compound  space group  system  expt.  theory  remark  result
hexagonal Cu7Au  P-6m2  -  -  DFT-PBEsol  -  volume per atom 12.2 A^3/atom
monoclinic LuVO4  C2/c  selenium dopant on a vanadium site, 1-in-4 replacement  -  DFT-PBEsol  -  calculated energy of the lowest unoccupied state relative to the highest occupied state 0.379 eV
monoclinic BaPd2SnSb(010)  P2_1/m  slab thickness = 7.0 Å  -  DFT-PBEsol  -  surface energy 0.87 J m⁻²
tetragonal Ti3Nb2C2N3  I4/mmm  boron dopant on a nitrogen site (next to 2 Nb and 4 Ti), 1-in-15 replacement  -  DFT-HSE06  doubtful: it includes the strain energy of another functional's geometry  substitutional energy 1.32 eV
monoclinic CuI2Br  P2_1/m  -  -  DFT-PBEsol  -  me* 1.83 m₀
La6P5S  C2/m  (010) surface, 12.6 Å film  -  DFT-r2SCAN  -  ⟨dNN⟩ 2.906 Å; film thickness (nucleus to nucleus) 10.52 Å; smallest interatomic separation 2.842 Å
V3CoNi2Si3  P3m1  (11-20) surface, 5.6 Å film  -  DFT-r2SCAN  -  electronic DOS in a window of about ±0.2 eV centered on the Fermi energy 0.843 states/eV per atom
rhombohedral CaSn2Bi2(10-11)  R-3m  slab thickness = 7.7 Å  -  DFT-PBEsol  -  surface energy 0.70 J m⁻²
trigonal Ag8Cu  P-3m1  neutral copper-on-silver antisite (site 4 of 4), periodic cell with 36 atoms  -  DFT-HSE06  -  electronic DOS in a window of about ±0.4 eV centered on the Fermi energy 0.224 states/eV per atom
orthorhombic Fe4RhNi3  Pmma  -  -  DFT-PBEsol  -  electronic DOS in a window of about ±0.4 eV centered on the Fermi energy 1.142 states/eV per atom; spin polarisation near the Fermi level -8.52 %; maximum local spin moment 2.585 μB
tetragonal RuRh4Al5(110)  P4/mmm  slab thickness = 6.3 Å  -  r²SCAN+SOC  doubtful: it includes the strain energy of another functional's geometry  surface energy 2.23 J m⁻²
rhombohedral W3PN2  R32  -  -  DFT-PBEsol  -  ΔHf -0.10 eV atom⁻¹
Mo3S2Se4  -  sheet  -  r²SCAN+D3(BJ)-ATM  doubtful  CBM depth below vacuum 3.88 eV
orthorhombic Zr2VN3  Immm  -  -  DFT-PBEsol  -  ΔHf -1.63 eV atom⁻¹
monoclinic In2Ga5P7  Cm  hafnium dopant on an indium site (site 2 of 2), 1-in-4 replacement  -  r²SCAN+rVV10  -  total spin moment ms of the cell 0.918 μB; maximum local spin moment 0.301 μB
hexagonal La3MnGa3Ge2(10-10)  P-62m  slab thickness = 6.2 Å  -  PBEsol+DMFT  not the ground state  calculated band gap 0.00 eV
monoclinic Ga6Al2NP7  Pm  neutral aluminum-on-phosphorus antisite (site 3 of 7), supercell size: 32 atoms, reference: pure elements  -  DFT-HSE06  doubtful: it includes the strain energy of another functional's geometry  defect formation enthalpy ΔHf 3.75 eV
cubic SrPdAg4  F-43m  neutral oxygen at an interstitial site, supercell size: 24 atoms, reference: pure elements  -  DFT-HSE06  doubtful: it includes the strain energy of another functional's geometry  defect formation enthalpy ΔHf -1.08 eV
rhombohedral Ba2Pd6GeAs(11-20)  R-3m  slab thickness = 10.0 Å  -  DFT-r2SCAN  -  ⟨dNN⟩ 2.607 Å; film thickness (nucleus to nucleus) 9.223 Å; smallest interatomic separation 2.424 Å
tetragonal La4AsTe7  P-4m2  neutral tellurium vacancy (site 3 of 5), supercell size: 24 atoms, reference: pure elements  -  PET-OMAD-S (machine-learned potential)  -  defect formation enthalpy ΔHf 0.03 eV
monoclinic Ag2In2TeSe3  C2  -  -  DFT-r2SCAN  -  ΔHf -0.49 eV atom⁻¹
monoclinic Sc6SeS5  C2/m  -  -  DFT-HSE06  doubtful: it includes the strain energy of another functional's geometry  ΔHf -1.99 eV atom⁻¹
monoclinic ZnMoO4  -  silver dopant on a zinc site, 1-in-4 replacement  undoped ZnMoO4 (P2/c): band gap = 3.17 eV (powder, diffuse reflectance)  DFT-HSE06  doubtful: this method may have relaxed the cell to another structure than the given one  calculated largest gap near EF 1.459 eV; calculated energy of the lowest unoccupied state relative to the highest occupied state 1.459 eV
orthorhombic Ca4Bi6O13  Amm2  neutral lithium at an interstitial site, supercell size: 46 atoms, reference: pure elements  -  DFT-HSE06  doubtful: it includes the strain energy of another functional's geometry  defect formation enthalpy ΔHf -0.03 eV